Benchmark for β-Li3TaO4 (C2/c)

Volume. Calculations give 9.3 Å³/atom with r²SCAN, 9.19 Å³/atom with r²SCAN+rVV10, 9.694 Å³/atom with MACE-MPA-0 (machine-learned potential), 9.32 Å³/atom with HSE, 9.274 Å³/atom with GGA-PBEsol and 9.29 Å³/atom with the RPA on the volume (on r²SCAN's orbitals). In the lab it is 9.43 Å³/atom (293 K, diffraction).

Direct gap. Calculations give 6.98 eV with PBE0, 7.28 eV with GW (G0W0@r²SCAN), 4.82 eV with BEEF-vdW, 5.22 eV with r²SCAN, 4.57 eV with GGA-PBEsol, 7.49 eV with GLLB-SC, 6.02 eV with mTASK, 6.31 eV with HSE, 5.91 eV with TASK, 6.80 eV with HSE12, 4.74 eV with revTPSS and 7.85 eV with DD-RSH-CAM. Experiment gives 4.85 eV (smallest direct gap, diffuse reflectance).